Calculated properties

formula	space group	case	experiment	method	calculated band gap [eV]
In3Y4BN8	P3m1	-	-	PBE0	1.75
CaCuOS	No. 129	-	-	PBEsol+D3(BJ)	0.00
C$_{4}$H$_{8}$N$_{2}$O$_{3}$	No. 4	P = 1 GPa	C4H8N2O3 (P21) at ambient pressure: optical gap 4.95 eV (powder, 300 K, optical absorption onset)	DSH	8.52
HfTiPt$_{2}$S$_{8}$	No. 10	-	-	r2SCANh	1.21
stannite Ag$_{2}$ZnSiSe$_{4}$	-	-0.5% isotropic strain within the (001) plane	-	DFT (PBEsol)	0.34
Fe3Ir2PdNi6	Pmm2	-1.2% biaxial strain in the (001) plane	-	HSE06 hybrid DFT	0.00
ZnTi$_{2}$O$_{4}$	No. 227	+2% isotropic strain within the (111) plane	-	DFT (PBEsol)	0.00
Gd2MoO6	I-42m	at 4 GPa	Gd2MoO6 (C2/c) at ambient pressure: band gap 3.28 eV (powder, absorption edge from reflection spectrum)	DFT (PBEsol)	3.09
KB$_{2}$BiO$_{6}$	No. 148	-	-	SCAN	2.21
MgAl2Se4	P-42m	P-42m order	-	HSE06 hybrid DFT	3.08
NBT (NaBiTi$_{2}$O$_{6}$)	No. 146	-1.2% isotropic strain within the (0001) plane	unstrained Na0.5Bi0.5TiO3 (alloy, R3c): optical gap 3.03 eV (ceramic, direct-gap Tauc extrapolation, UV-visible Tauc plot)	DFT (PBEsol)	2.69
YInCO	No. 166	-	-	LAK	0.86
WPt$_{7}$	No. 139	-	-	DFT (PBEsol)	0.00
Pb$_{6}$IrO	No. 162	-	-	HSE06 hybrid DFT	0.00
scheelite-type BaMoO4	I41/a	+1.5% uniaxial strain along [100]	unstrained BaMoO4 (scheelite, I41/a): optical gap 4.47 eV (powder, ball-milled 30 min at 850 rpm, crystallite size 27 nm, UV-Vis absorption)	HSE06 hybrid DFT	5.68
GeSnSTe	No. 123	P = 2 GPa	-	DFT (PBEsol)	0.00